{"formula": "orthorhombic Rb4Ge(P2Se6)2", "sg": "Pca21", "xc": "MS2", "lattice constant a [Å]": 14.658, "lattice constant b [Å]": 7.402, "lattice constant c [Å]": 24.602, "observed": "a = 14.188, b = 7.357, c = 24.291 Å (293 K, diffraction, on the paper's own axes)"}
{"formula": "hcp Co", "sg": "P63/mmc", "xc": "vdW-DF-cx", "elastic constant C33 [GPa]": 459, "elastic constant C44 [GPa]": 109, "elastic constant C66 [GPa]": 109, "observed": "C33 358.1 GPa (hcp, single crystal, 298 K), C44 75.3 GPa (hexagonal, single crystal, 298 K, adiabatic), C66 71 GPa (hcp, 298 K)"}
{"formula": "body-centered cubic vanadium", "xc": "hybrid DFT (HSE06)", "lattice constant a [Å]": 2.983, "observed": "a = 3.03 Å (bcc)"}
{"formula": "monoclinic hexavanadium tridecaoxide (V6O13)", "sg": "C2/m", "xc": "rev-vdW-DF2", "spin moment of V [μB]": 0.70, "spin moment of O [μB]": 0.11}
{"formula": "Mg2Pb", "sg": "Fm-3m", "xc": "DFT (PBEsol)", "formation energy [eV per atom]": -0.1, "observed": "formation enthalpy -52.72 kJ/mol (antifluorite, 300 K)"}
{"formula": "orthorhombic magnesium tetraboride (MgB4)", "sg": "Pnma", "xc": "hybrid DFT (HSE06)", "calculated least direct gap [eV]": 1.16}
{"formula": "double perovskite lanthanum magnesium titanate", "xc": "PBE0", "lattice constant a [Å]": 5.540, "lattice constant b [Å]": 5.588, "lattice constant c [Å]": 9.600, "cell angle β [degrees]": 125.16, "observed": "a = 5.564 Å (powder XRD, on the paper's own axes)"}
{"formula": "orthorhombic CsPbI2Br", "sg": "Pnma", "xc": "DFT (PBEsol)", "formation energy [eV per atom]": -1.1}